With PBE, we obtain for hcp Ag (space group P63/mmc) (+1% uniaxial strain along [1-100]) a density of states within about 0.2 eV of the Fermi level of 0.288 states/eV per atom and a mean Fermi velocity of 12.96 10⁵ m/s.
With LDA, we obtain for lithium oxide (space group Fm3̄m, No. 225) (external pressure of 5 GPa) an electron effective mass of 0.50 electron masses.
Calculations on zinc-blende BP (space group F-43m) (-2.4% biaxial strain in the (001) plane) with GFN1-xTB (tight binding) yield an electron effective mass of 0.52 electron masses. Experiment gives unstrained BP (zincblende, F-43m) an electron mass of 0.67 m_e (300 K).
Calculations on CaNi2 (space group Fd-3m) (on the lattice of CaPd2) with r2SCAN yield a density of states within about 0.2 eV of the Fermi level of 0.920 states/eV per atom, a spin polarisation near the Fermi level of -49.13 % and a largest spin moment on one atom of 0.394 μB.
With LDA, we obtain for δ′-LiAl₃ (space group Pm3̄m, No. 221) a density of states within about 0.2 eV of the Fermi level of 0.319 states/eV per atom, a mean Fermi velocity of 11.54 10⁵ m/s, a Drude plasma energy (mean over directions) of 8.736 eV and a resistivity times mean free path, ρλ (mean over directions) of 7.975 10⁻¹⁶ Ω m².
With PBEsol, we obtain for AgAlTe2 (space group I-42d) a volume of 29.9 Å³ per atom. Measurements on it find a volume of 29.31 Å³/atom (diffraction).
With rev-vdW-DF2, we obtain for boron nitride (space group P6̄m2, No. 187) (ε_biax = -3% in the (0001) plane) a theoretical band gap of 4.50 eV. As measured, unstrained BN (P-6m2) has an optical gap of 6.04 eV (deep-UV cryogenic micro-photoluminescence of the exciton).
Calculations on MgGeS3 (space group R-3) with SCAN (remark: doubtful: it includes the strain energy of another functional's geometry) yield a formation energy of -0.76 eV per atom.
Calculations on AuIn₂ (space group Fm3̄m, No. 225) (under uniaxial strain of -2% in the [110] direction) with PBEsol+D3(BJ) yield a density of states within about 0.2 eV of the Fermi level of 0.348 states/eV per atom and a mean Fermi velocity of 11.32 10⁵ m/s.
Calculations on InGaN₂ (space group R3m, No. 160) (under uniaxial strain of -0.5% in the [0001] direction) with PBEsol yield an elastic constant C33 of 319.2 GPa, an elastic constant C44 of 59.34 GPa, an energy relative to the unstrained cell of 0.354 meV/atom, a uniaxial stress, positive in tension of -1.385 GPa, a Poisson's ratio (Hill average) of 0.307 and a longitudinal speed of sound in a polycrystal of 6.147 km/s.
Calculations on α-calcium fluoride (ε_biax = -1% in the (001) plane) with PBEsol yield an electron effective mass of 0.55 electron masses.
Calculations on W₂NbC₃ (space group P6̄m2, No. 187) with r2SCAN yield a volume of 10.8 Å³ per atom.